{"formula": "InGaN2", "sg": "P3m1", "xc": "PET-MAD-S 1.6 (machine-learned potential)", "remark": "without LO-TO splitting", "top optical phonon [cm-1]": 659}
{"formula": "rhombohedral perovskite cesium germanium iodide", "xc": "PET-OMAD-S (machine-learned potential)", "volume [Å³/atom]": 40.7, "experimental value": "volume = 42.79 Å³/atom (293 K, diffraction)"}
{"formula": "MnBN2", "sg": "P-6m2", "xc": "rVV10", "density of states at the Fermi level [states/eV per atom]": 0.175, "mean Fermi velocity [10⁵ m/s]": 0.797}
{"formula": "BAs", "sg": "Fmm2", "xc": "rev-vdW-DF2", "volume [Å³/atom]": 18.8, "experimental value": "BAs (F-43m): volume = 13.63 Å³/atom (diffraction)"}
{"formula": "rhombohedral BiAlO3", "xc": "vdW-DF2", "mean electron mass [m_e]": 0.42}
{"formula": "sodium hydrosulfide (NaSH)", "sg": "P4/nmm", "xc": "LDA", "volume [Å³/atom]": 16.7}
{"formula": "cubic perovskite barium titanate", "case": "-3% biaxial strain in the (111) plane", "xc": "rigid-ion Morse (force field)", "energy relative to the unstrained cell [meV/atom]": 29.59, "mean in-plane stress, positive in tension [GPa]": -13.04}
{"formula": "W2SeS3", "case": "two-dimensional crystal", "xc": "PBEsol", "calculated band gap [eV]": 1.87}
{"formula": "CoPt2PdSi4", "sg": "Pm", "xc": "LAK", "density of states within about 0.2 eV of the Fermi level [states/eV per atom]": 0.266}
{"formula": "CuC5N3H4S", "sg": "P2_1", "case": "-1% biaxial strain in the (001) plane", "xc": "PBE+D3(BJ)", "volume [Å³/atom]": 11.3, "experimental value": "unstrained CuC5N3H4S (P21): volume = 12.08 Å³/atom (293 K, diffraction)"}
{"formula": "Ba2TiSnO6", "sg": "P4/mmm", "case": "-0.5% biaxial strain in the (001) plane", "xc": "PBE", "calculated smallest direct gap [eV]": 1.967}
{"formula": "Ca3AsF3", "sg": "Pm-3m", "xc": "PBEsol", "lowest optical phonon at the zone centre (negative if imaginary) [cm⁻¹]": -172.0, "mean electronic relative permittivity": 3.690, "long-wavelength refractive index (mean over directions)": 1.921, "birefringence (extraordinary less ordinary index)": 0.000}
{"formula": "In3Li5O4", "sg": "C2/m", "xc": "PBE", "density [g/cm³]": 4.373, "mean distance to the nearest neighbour [Å]": 2.015, "lattice constant a [Å]": 8.480, "lattice constant b [Å]": 6.670, "lattice constant c [Å]": 6.099, "β of the conventional cell [°]": 102.7}
{"formula": "BaMnSb2", "sg": "I4/mmm", "case": "+2.4% biaxial strain in the (100) plane, other dimensions held", "xc": "PBEsol", "largest spin moment on one atom [μB]": 3.693, "energy relative to the unstrained cell [meV/atom]": 9.532, "mean in-plane stress, positive in tension [GPa]": 2.164, "experimental value": "BaMnSb2 (I4/mmm): ordered moment = 3.95 μB (for Mn, at 4 K, by neutron diffraction, on a single crystal)"}
{"formula": "t-hafnium oxide", "xc": "GW (G₀W₀@PBE)", "calculated band gap [eV]": 6.34, "experimental value": "HfO2 (monoclinic, P21/c): band gap = 5.7 eV"}
{"formula": "YSc2In2N5", "sg": "P-1", "xc": "PBE", "remark": "doubtful", "hole mass (harmonic mean over directions) [m_e]": 0.526}
{"formula": "L10 iron palladium", "case": "at 1.5 GPa", "xc": "AM05", "volume [Å³/atom]": 13.0}
{"formula": "Ti5CN4", "sg": "C2/m", "xc": "LDA", "density of states within about 0.2 eV of the Fermi level [states/eV per atom]": 0.333}
{"formula": "Ga4N", "sg": "Pm-3m", "xc": "LDA", "remark": "without LO-TO splitting", "top optical phonon [cm-1]": 263}
{"formula": "B2NP", "sg": "R3m", "case": "+3% biaxial strain in the (0001) plane", "xc": "PBE", "strain normal to the (0001) plane [%]": -0.668}
{"formula": "LuYNi2In", "sg": "Amm2", "case": "+2% biaxial strain in the (100) plane", "xc": "MACE-MPA-0 (machine-learned potential)", "volume [Å³/atom]": 20.5}
{"formula": "Mo3NbC3Si", "sg": "Immm", "xc": "PET-OMAD-S (machine-learned potential)", "energy of formation [eV/atom]": 0.23}
{"formula": "Al6Se5S", "case": "two-dimensional crystal, +1% biaxial strain in its plane", "xc": "LAK", "ionization energy [eV]": 6.24}
{"formula": "GeSSe", "case": "two-dimensional crystal, +1% biaxial strain in its plane", "xc": "PBE+D3(BJ)", "remark": "without LO-TO splitting", "top optical phonon [cm-1]": 363}
{"formula": "Cs2ClBr", "sg": "P4mm", "xc": "LDA", "remark": "doubtful: the result may have an error that comes from the set-up or the analysis", "mean electron mass [m_e]": 0.49}
{"formula": "spinel zinc indate", "sg": "Fd-3m", "case": "+2.4% uniaxial strain along [001], other dimensions held", "xc": "PBE", "energy relative to the unstrained cell [meV/atom]": 4.144, "uniaxial stress, positive in tension [GPa]": 4.455}
{"formula": "Al2TeSe", "sg": "P-6m2", "case": "+4.5% shear strain between [11-20] and [0001]", "xc": "PBE+D3(BJ)", "remark": "doubtful", "mean electron mass [m_e]": 0.43}
{"formula": "SiGe5", "sg": "I-4m2", "case": "at 1.5 GPa", "xc": "PET-OMAD-S (machine-learned potential)", "lowest optical phonon at the zone centre (negative if imaginary) [cm⁻¹]": 72.57}
{"formula": "Li2ZrTeO6", "sg": "R3", "case": "-0.8% biaxial strain in the (0001) plane", "xc": "PBE", "volume [Å³/atom]": 10.9, "experimental value": "unstrained Li2ZrTeO6 (R3): volume = 10.69 Å³/atom (diffraction)"}
{"formula": "HfSnS4", "sg": "P-3m1", "xc": "GW (G₀W₀@PBE)", "calculated band gap [eV]": 1.82}
{"formula": "Ag3Cu2NiSn2", "sg": "Amm2", "xc": "PET-OMat-S (machine-learned potential)", "energy of formation [eV/atom]": 0.05}
{"formula": "h-boron nitride", "sg": "P6_3/mmc", "case": "-2.25% biaxial strain in the (0001) plane, other dimensions held", "xc": "rev-vdW-DF2", "mean electron mass [m_e]": 0.53}